Ge$_3$Se$_2$Te (Pnma, #62) by r2SCAN => net magnetic moment μ 0.0 Bohr magnetons per atom
Cl$_{12}$CoCr$_3$ (C2/m, #12) by r2SCAN+U+rVV10 => layer exfoliation energy 13.1 meV/Å²
CuKTe$_2$Zn (I$\bar{4}$m2, #119), (001) facet by r2SCAN => specific surface energy 0.2 J/m²
As$_2$Se$_7$Sr$_{10}$ (P$\bar{1}$, #2), (001) facet by r2SCAN (remark: may be polar) => specific surface energy 0.8 J/m²
N$_2$SiZn (P4$_1$2$_1$2, #92) by r2SCAN => bulk modulus K 209 GPa
ZnAl (R-3m) by r2SCAN => ΔE$_f$ 0.0 eV per atom
O$_7$W$_2$ (I$\bar{4}$, #82) by HSE06 => computed band gap 3.5 eV
As$_2$Sn$_2$Sr (R$\bar{3}$m, #166) by r2SCAN+rVV10 => mean surface energy of the equilibrium morphology 0.46 J/m², surface area fraction of the dominant form on the equilibrium crystal shape 46 %, flatness of the crystal's equilibrium form 1.43, equilibrium crystal shape (ECS) elongation 1, Wadell sphericity of the Wulff polyhedron 0.85, energy of formation for a particle 5 nanometres in size -0.544 eV per atom
Al$_2$CuN$_4$P (I$\bar{4}$2m, #121) by an optimally tuned hybrid with spin-orbit coupling => computed band gap 3.5 eV
AgScSi (F$\bar{4}$3m, #216), neutral Ag vacancy (VAg) by r2SCAN+rVV10 => vacancy-induced change in total magnetic moment 0.00 μ_B
CaSnN2 (I41/amd) by HSE06 => computed band gap 2.3 eV [experiment: CaSnN2 (R-3m): band gap 2.3 eV (UV-vis diffuse reflectance)]
Cs$_2$O$_3$Sn (Cmc2$_1$, #36) by r2SCAN => V/N 25 Å³ per atom
CaN$_9$Na$_7$O$_7$Si$_8$ (P1, #1) by QSGW => lowest direct quasiparticle bandgap at the QSGW level 6.76 eV
Al$_2$In$_6$N$_{10}$SnZn (P1, #1) by r2SCAN => shear modulus G 69 GPa, Young's modulus 181 GPa
Ta8Mo4AsSe23 (Cm) by r2SCAN+rVV10 (remark: the magnetic order is undecided) => net magnetic moment μ 0.0 Bohr magnetons per atom
N$_6$O$_2$Si$_9$ (P2$_1$, #4), (103) facet by r2SCAN => specific surface energy 1.9 J/m²